trigonal Sr2CaHg3 (P-3m1) was studied in MACE-MPA-0 (machine-learned potential), where its volume per atom equals 31.2 Å3/atom. Ta2C (P-31m) was studied in PBEsol, where its volume per atom equals 13.6 Å3/atom. In experiments on Ta2C (P-3m1), the volume is 13.77 Å³/atom (293 K, diffraction). trigonal Mg3Cd3TeS5 (P31m) was studied in PET-MAD-S 1.6+D3(BJ) (machine-learned potential), where its volume per atom equals 25.0 Å3/atom. rhombohedral HfZr3Ni7Ge6 (R-3m) was studied in SevenNet-l3i5 (machine-learned potential), where its volume per atom equals 14.3 Å3/atom. Within PET-OMat-S (machine-learned potential), trigonal Sn3Si5Ge4 (P31m) is found to have a volume per atom of 25.3 Å3/atom. Within LDA, wurtzite InSb (P63mc) is found to have a volume per atom of 33.7 Å3/atom. When InSb (F-43m) is measured, the volume is 33.85 Å³/atom (diffraction). orthorhombic scandium niobate (Cmmm) was studied in LDA, where its volume per atom equals 11.5 Å3/atom. tetragonal In2GaAlSb4 (I-42m) was studied in PET-MAD-S 1.6 (machine-learned potential), where its volume per atom equals 32.0 Å3/atom. rhombohedral magnesium (R-3m) was studied in EAM (force field), where its volume per atom equals 22.7 Å3/atom. Experiment gives Mg (P63/mmc) a volume of 23.79 Å³/atom (diffraction). Within PBE, orthorhombic sulfur (Cmmm) is found to have a volume per atom of 17.2 Å3/atom. When S (Fddd) is measured, the volume is 26.15 Å³/atom (293 K, diffraction). orthorhombic Nb2WMo2 (Fmm2) was studied in MACE-MPA-0 (machine-learned potential), where its volume per atom equals 16.7 Å3/atom. Within PBE, bcc indium is found to have a volume per atom of 27.7 Å3/atom. Measurements on In (I4/mmm) find a volume of 26.14 Å³/atom (diffraction).